Crystal; Symmetry; Case; Functional; Remark; Result; experiment
NaMoS3; #221; under 3 GPa; LDA; -; density of states within about 0.2 eV of the Fermi energy 0.532 states/eV per atom; -
Ca2MnGaF9; #4; -; PBE+U; -; magnetic moment 0.39 Bohr magnetons per atom; -
Pt2Ge3; Pnma; -; WC; -; density of states within about 0.4 eV of the Fermi energy 0.280 states/eV per atom; -
NaLiNb2O6; R3; -; PET-MAD-S 1.6 (machine-learned potential); -; volume per atom 11.4 Å³/atom; -
vacancy-ordered double perovskite Cs2PtI6; -; -; GLLB-SC; doubtful; harmonic average of the effective mass of holes over crystal directions 0.975 m_e; -
ordered In0.75Al0.25N; #160; -; PBEsol; -; "elastic constant C44 49.90 GPa; Voigt-Reuss-Hill Poisson ratio ν_VRH 0.321; Vickers hardness (empirical model) 9.056 GPa; longitudinal sound velocity vl (polycrystalline) 6.031 km/s; transverse sound velocity vt of the polycrystalline aggregate 3.098 km/s; Debye temperature derived from elastic moduli 426.6 K"; -
ordered GaAs0.5P0.5; #8; ε = +2% along [001], all other strain components zero; PBEsol; -; "average nearest-neighbor distance 2.387 angstrom; minimum first-shell distance around P 2.354 angstrom; d_max from P to its first coordination shell 2.404 angstrom"; -
ordered Ta0.5Nb0.5Si; #71; -; r2SCAN; -; volume per atom 15.6 Å³/atom; -
Nb3Ti2Si3; #193; -; r²SCAN+rVV10; -; density of states within about 0.4 eV of the Fermi energy 0.838 states/eV per atom; -
Zr3NbN4; #74; -; MACE-MPA-0 (machine-learned potential); -; volume per atom 12.0 Å³/atom; -
Bi2Te2Se; -; sheet; PBEsol; -; valence band maximum below the vacuum level 5.41 eV; -
Zn2SnSiO6; #146; +2.4% equibiaxial strain in (0001), other strain components zero; r2SCAN; -; computed Eg 2.69 eV; -
MgZnGaAl3O8; #160; ε_biax = -1.6% in the (0001) plane; PBEsol; -; ε⊥ (normal to the (0001) plane) 0.912 %; -
TiNi4Al; #216; ε_biax = -1.6% in the (001) plane; CHGNet 0.3.0 (machine-learned potential); -; volume per atom 12.1 Å³/atom; -
ZrTi2FeNi2; P21/m; -; PBEsol; -; volume per atom 14.0 Å³/atom; -
α-MnAs; -; -; AM05; -; magnetic moment 1.20 Bohr magnetons per atom; saturation moment per atom = 1.7 μB (NiAs type, 0 K)
LaYRu6Sn4; #191; -; MACE-MPA-0 (machine-learned potential); without LO-TO splitting; highest Γ-point phonon frequency 255 cm⁻¹; -
C15 YIr2; -; ε_biax = +1% in the (001) plane; PET-MAD-S 1.6 (machine-learned potential); -; volume per atom 18.1 Å³/atom; unstrained YIr2 (Fd-3m): volume = 17.75 Å³/atom (diffraction)
Cs4NaLiSb2Cl12; I4/mmm; -1% uniaxial strain along [001]; HSE06@PBE; -; computed min. direct gap 1.813 eV; -
TiSi3O8; #166; ordering with R-3m symmetry, 38% of pairs unlike; PBEsol; -; volume per atom 18.7 Å³/atom; -
AsSb3SeTe5; #8; -; PBE+D3(BJ); -; average distance from the As site to its 3 nearest neighbors 2.632 angstrom; -
LiBiCl6; #148; -; PET-MAD-S 1.6 (machine-learned potential); -; "G_Hill 10.25 GPa; Young's modulus E in the Hill approximation 25.19 GPa; elastic constant C11 26.16 GPa; elastic constant C12 5.80 GPa; elastic constant C13 10.34 GPa; elastic constant C33 37.55 GPa"; -
PbPS3; #14; lattice fixed to that of PbPSe3; r²SCANh; -; computed Eg 3.39 eV; unstrained PbPS3 (P21/c): band gap = 2.6 eV
ordered Ge0.875Si0.125; #38; -; PBEsol; -; volume per atom 22.6 Å³/atom; -